[RPBE] Li2RuO3(10-1) (space group C2/m) (remark: on (10−1), next to O and Ru): RPBE energy barrier for dissociative chemisorption of H2(g) = 0.42 eV, RPBE energy barrier for H2 dissociation from the molecularly adsorbed state = 0.51 eV, RPBE energy of the H2 dissociation transition state relative to the gas-phase molecule and clean surface = 0.42 eV, RPBE dissociative adsorption energy of H2 (adjacent fragments) = -0.82 eV
[band alignment (HSE06, as a correction to r2SCAN+rVV10)] Ga2SnTe (space group I-42d), (110) surface: band-edge margin for hydrogen production at pH 7 with the HSE06 hybrid functional = 0.23 eV, VBM offset below the O₂/H₂O redox level at pH 7 (HSE06) = -0.57 eV, lesser of the H₂ and O₂ evolution margins in neutral water at the lowest-energy facet with the HSE06 hybrid functional = -0.57 eV
[r²SCAN] Ti3Al7(30-1) (space group C2/m): surface energy = 1.8 J/m^2
[r2SCAN+rVV10] Ir3S8 (space group R-3): formation enthalpy = -0.5 eV/atom
[r²SCAN] ScHf2Sn (space group Cmcm): mean atomic volume = 22 Å3/atom
[r²SCAN] Tl2B2Se7 (space group C2/c): mean atomic volume = 27 Å3/atom; vs expt.: volume = 25.43 Å³/atom (diffraction)
[HSE] Cu2MgSnSe4 (space group I-42m): calculated Eg = 0.9 eV
[r²SCAN] Y5Ge2O12 (space group C2/m): largest atom-resolved magnetic moment = 0.13 Bohr magnetons, volume magnetization μ0M = 0.05 T, abs(P(EF)) = 99 %, energy advantage of parallel spin alignment over the best alternative arrangement = 6 meV per magnetic atom
[r²SCAN] Co25Ni4 (space group I-43m): modulus of rigidity = 63 GPa, E = 171 GPa
[band alignment in G0W0 (on r2SCAN's bands)] Bi2O2Se(001) (space group I4/mmm) (remark: about 1.2 eV more on a face of like energy): G0W0 conduction band offset relative to CdTe for the most stable surface = -0.50 eV
[r²SCAN] Sc2PtSi (space group P21/m): crystallographic density Dx = 6.93 g cm⁻³, cohesion energy = 5.70 eV/atom, total DOS at the Fermi energy = 0.176 per eV per atom
[r²SCAN] ordered Sc0.125Ga0.875N(010) (space group Cm): surface energy = 2.2 J/m^2
[r²SCAN] Lu3Ga5O12 garnet: formation enthalpy = -2.8 eV/atom
[r²SCAN] KAuHg (space group C2/m): bulk modulus B0 = 30 GPa
[r²SCAN] Ag2MgGeS4(010) (space group Pc): non-dissociative H2 adsorption energy with the r2SCAN functional = -0.12 eV
[r2SCAN+rVV10] Ga2GeTe (space group P-4m2): crystallographic density Dx = 5.40 g cm⁻³, E_compound − E_competing phases = 10 meV/atom, cohesion energy = 3.36 eV/atom
[r2SCAN, against HSE06's band edges] BaSn3O4 (space group P-62c), Mn_i center: position of the defect's donor level below E_CBM = 0.80 eV, energy of the defect's acceptor level (E_VBM = 0) = 2.35 eV, deepest defect transition level, from the nearer of the VBM and CBM = 0.94 eV
[r2SCAN+rVV10] BaIn2P2 (space group P63/mmc): modulus of rigidity = 35 GPa, E = 87 GPa
[r²SCAN] Ta3As(110) (space group P42/nbc): workfunction = 3.5 eV
[r²SCAN] Fe4Co3Si3 (space group R3m): formation enthalpy = -0.3 eV/atom
[r²SCAN] Ir3Si (space group I4/mcm): magnetic moment per atom = 0.0 μ_B/atom
[r²SCAN] Ti5NbC4 (space group C2/m), interstitial Co: Eb of one added Co atom = -1.85 eV, relaxation volume Ω_rel of an interstitial cobalt atom = 6.5 Å³, change in total cell magnetisation on addition of one cobalt atom = -2.08 Bohr magnetons
[r²SCAN] Hf2AlSi2 (space group P4/mbm), (001) surface, slab: large: r²SCAN ΔE_ads(H) = -0.98 eV
[r²SCAN] Be35FeSe36 (space group P1): largest atom-resolved magnetic moment = 3.26 Bohr magnetons, volume magnetization μ0M = 0.00 T, energy advantage of parallel spin alignment over the best alternative arrangement = -1 meV per magnetic atom